Computed values

When Cd0.5Ca0.5O (alloy, Fm-3m) is measured, the optical gap is 2.83 eV. CaCdO2 [P4/mmm] was studied in DFT-r2SCAN, where its calculated energy gap equals 1.0 eV.
CaCu2MnTc4O12 [Immm] was studied in r2SCAN+U, where its calculated E_g (direct) equals 0.53 eV.
Ga2MoO5 [P-1] was studied in DFT-r2SCAN, where its average volume per atom equals 11 Å³ per atom.
Measurements on CoF3 (rhombohedral VF3 type, R-3c) find an ordered moment of 4.4 μB (for Co, neutron diffraction). CoF3 [C2/c] was studied in r2SCAN+U, where its largest atomic magnetic moment equals 3.10 μ_B, its μ_0M_s equals 0.00 T and its energetic preference for ferromagnetism over the lowest-lying alternative ordering equals -129 meV per magnetic atom.
NiMnTe [F-43m] was studied in DFT-r2SCAN (remark: the magnetic order is undecided), where its magnetic moment equals 1.7 Bohr magnetons per atom.
KLi3TiS4 [P-43m] was studied in HSEsol, where its calculated E_g (direct) equals 4.17 eV, its theoretical density equals 1.76 g/cm3 and its formation energy with respect to competing phases equals 22 meV atom⁻¹.
Mn3Fe3Sc4Ga2O18 [Cm] was studied in r2SCAN+U, where its E_form equals -2.5 eV/atom.
Within DFT-HSE06, Li2FeP4O12 [C2] is found to have a largest atomic magnetic moment of 3.44 μ_B, a μ_0M_s of 0.00 T and an energetic preference for ferromagnetism over the lowest-lying alternative ordering of -2 meV per magnetic atom.
Sr4CuO5 [Immm] was studied in DFT-r2SCAN, where its largest atomic magnetic moment equals 0.47 μ_B, its μ_0M_s equals 0.00 T and its energetic preference for ferromagnetism over the lowest-lying alternative ordering equals -82 meV per magnetic atom.
Within DFT-r2SCAN, MnZr3N5 [P21/m] is found to have a largest atomic magnetic moment of 3.22 μ_B, a μ_0M_s of 0.00 T and an energetic preference for ferromagnetism over the lowest-lying alternative ordering of -62 meV per magnetic atom.
Within DFT-r2SCAN, MnB(111) surface [Cmcm] is found to have a surface energy of 2.4 J/m2.
Within r2SCAN+D4, Bi2PoTeS [P21/m] is found to have an average volume per atom of 33 Å³ per atom.
Within r2SCAN+rVV10, TiP3N6 [C2/c] is found to have a theoretical density of 3.53 g/cm3, a formation energy with respect to competing phases of 31 meV atom⁻¹, a cohesive energy per atom of 5.21 eV/atom and a N(E_F) of 0.05 per eV per atom.
Within DFT-r2SCAN, TaIrSi(111) surface [Pnma] is found to have a work function Φ of 4.6 eV.
CsNiO2 [I-42d] was studied in the RPA on the spins' coupling (on r2SCAN+U's orbitals), where its E_AFM − E_FM (RPA) equals -290 meV per magnetic atom and its J_RPA for the M–X–M superexchange path equals -72.4 meV.
Al3NTe3 [P-3m1] was studied in r2SCAN+rVV10, where its theoretical density equals 4.53 g/cm3, its formation energy with respect to competing phases equals 313 meV atom⁻¹ and its cohesive energy per atom equals 3.90 eV/atom.
La2CuAlO6 [P21/c] was studied in r2SCAN+U, where its calculated E_g (direct) equals 1.22 eV.
Within DFT-r2SCAN, NaCoH4 [P4/mmm] is found to have a theoretical gravimetric H2 release capacity of 4.69 %.
Cu2RuO5 [Cc] was studied in DFT-r2SCAN, where its calculated E_g (direct) equals 0.14 eV.
Within DFT-r2SCAN, DyFe4Al8 [I4/mmm] (remark: 4f moments left out) is found to have a largest atomic magnetic moment of 1.99 μ_B, a μ_0M_s of 0.43 T, a spin polarization ratio at the Fermi energy (absolute value) of 46 % and an energetic preference for ferromagnetism over the lowest-lying alternative ordering of 5 meV per magnetic atom.
La4Mn3AlSi4B12(120) surface [C222] was studied in DFT-r2SCAN, where its surface energy equals 1.3 J/m2.
Within DFT-r2SCAN, Sc3Si2 [P4/mbm] is found to have an E_form of -0.8 eV/atom.
Y2Ge3N6 [Fdd2] was studied in DFT-r2SCAN, where its magnetic moment equals 0.0 Bohr magnetons per atom.
Within DFT-r2SCAN, In13P11S3(41-50) surface [P3] (remark: may be polar) is found to have a surface energy of 0.7 J/m2.